First-principles data

[r²SCAN+rVV10] CdLi4P2 in P3m1: formation enthalpy = -0.61 eV atom⁻¹
[r2SCAN] ZrSb in Cmcm: formation enthalpy = -0.81 eV atom⁻¹
[r2SCAN] FeH2Sc2 in I4/mmm: formation enthalpy = -0.34 eV atom⁻¹
[r²SCAN+rVV10] Ga3LiNa2Te6 in I4/mcm: formation enthalpy = -0.67 eV atom⁻¹
[r2SCAN] Fe2Li3O5 in C2/m: formation enthalpy = -1.90 eV atom⁻¹
[r2SCAN] Li4FeAs2 in Pma2: formation enthalpy = -0.62 eV atom⁻¹
[r2SCAN] dipotassium disilicate (K2Si2O5) in R32: formation enthalpy = -2.73 eV atom⁻¹ [experimental value: K2Si2O5 (phase not stated): formation enthalpy = -2508.7 kJ/mol (298 K)]
[r²SCAN+rVV10] Ga2S6SiSr in P1: formation enthalpy = -1.17 eV atom⁻¹
[r²SCAN+rVV10] P3SZr2 in P4/nmm: formation enthalpy = -1.27 eV atom⁻¹
[optB86b-vdW] AlBa2Si3 in Cm: formation enthalpy = -0.44 eV atom⁻¹
[r2SCAN] Ti3PO2 in P-3m1: formation enthalpy = -1.96 eV atom⁻¹
[r2SCAN] AgFeSe2 in Pna21: formation enthalpy = -0.32 eV atom⁻¹
[r2SCAN] Ru3ScSi2 in P6/mmm: formation enthalpy = -0.57 eV atom⁻¹
[HSE06] AgBiLi2 in F-43m: formation enthalpy = -0.43 eV atom⁻¹
[r2SCAN] Hf4Nb3Pt in Im-3m: formation enthalpy = -0.20 eV atom⁻¹
[r2SCAN] uranyl metavanadate (UV2O8) in Pmmn: formation enthalpy = -2.71 eV atom⁻¹
[r2SCAN] B32 lithium aluminide: formation enthalpy = -0.19 eV atom⁻¹ [experimental value: formation enthalpy = -48.6 kJ/mol (experimental value quoted from Barin's thermochemical tables)]
[r2SCAN] Fe2VSi in Fm-3m: formation enthalpy = -0.36 eV atom⁻¹
[r2SCAN] CdLiS2Tl in R3m: formation enthalpy = -0.80 eV atom⁻¹
[r2SCAN] HgZnGeS4 in I-4: formation enthalpy = -0.51 eV atom⁻¹
[r²SCAN+rVV10] MoO5Te in P21, spin-paired calculation: formation enthalpy = -1.66 eV atom⁻¹
[PBEsol] CaInSe2 in P4/nmm: formation enthalpy = -1.22 eV atom⁻¹
[r2SCAN] BiSnTe in P-3m1: formation enthalpy = -0.09 eV atom⁻¹
[r²SCAN+rVV10] CaTl2 in P63/mmc: formation enthalpy = -0.38 eV atom⁻¹
[r2SCAN] NaO4Pd3 in Pm-3n: formation enthalpy = -0.89 eV atom⁻¹
[r2SCAN] AlTaO4 in Pbcn: formation enthalpy = -3.21 eV atom⁻¹
[r²SCAN+rVV10] I4Tl2Zn in I-42m: formation enthalpy = -0.70 eV atom⁻¹
[r2SCAN] O6PmSbTi in P312: formation enthalpy = -2.83 eV atom⁻¹
[r²SCAN+rVV10] CClY in C2/m: formation enthalpy = -1.46 eV atom⁻¹
[r²SCAN+rVV10] CuLi2P in P63/mmc: formation enthalpy = -0.62 eV atom⁻¹
[r²SCAN+rVV10] AlCsI7Sb in Cm: formation enthalpy = -0.82 eV atom⁻¹
[r²SCAN+rVV10] Bi2CsPd2 in C2/m: formation enthalpy = -0.38 eV atom⁻¹